Calculated properties

r2SCAN+U predicts that Na₃FeO₄ (sodium ferrate(V)) (Pmn2₁, #31) has a magnetic moment of 0.0 Bohr magnetons per atom.
PBE predicts that Be1 Pt1 Ta4 (P4/nbm, #125) has a magnetic moment of 0.0 Bohr magnetons per atom.
r2SCAN+U gives CoMnO2 (I-42d) a maximum atomic magnetic moment μ_max of 3.99 μB, a saturation magnetization of 0.47 T and a min(E_non-FM) − E_FM of -151 meV per magnetic atom.
HSE06 predicts that H2 K4 Pt1 (R-3m, #166) has a formation energy of -0.1 eV atom⁻¹.
r2SCAN predicts that delafossite AgLuO2 (R-3m) has an atomic volume of 16 Å3/atom.
r2SCAN+rVV10 gives RbNaO (Pnma) a magnetic moment of 0.0 Bohr magnetons per atom.
HSE06 predicts that B1 K1 O4 Si1 (I-4, #82) has a calculated bandgap energy of 7.2 eV.
PBE predicts that K₂S₂O₇ (potassium pyrosulfate) (Cm, #8) has an atomic volume of 19 Å3/atom. As measured, K2S2O7 (C2/c) has a volume of 14.95 Å³/atom (diffraction).
r2SCAN predicts that C1 N3 Nb1 Sc1 Ta1 Ti1 (P3m1, #156) has a density of 8.28 g/cm^3, a ΔE vs. competing phases of 22 meV/atom, an atomisation energy per atom of 7.21 eV atom⁻¹ and a N(E_F) of 0.06 per eV per atom.
r2SCAN predicts that Ag6 As2 O9 (I4/mmm, #139) has an atomic volume of 14 Å3/atom.
r2SCAN predicts that Cl6 Os1 Tl1 (F-43m, #216) has a maximum atomic magnetic moment μ_max of 1.61 μB, a saturation magnetization of 0.00 T and a min(E_non-FM) − E_FM of -23 meV per magnetic atom.
r2SCAN+D4 predicts that Bi1 I4 Li5 (P2₁/m, #11) has an atomic volume of 32 Å3/atom.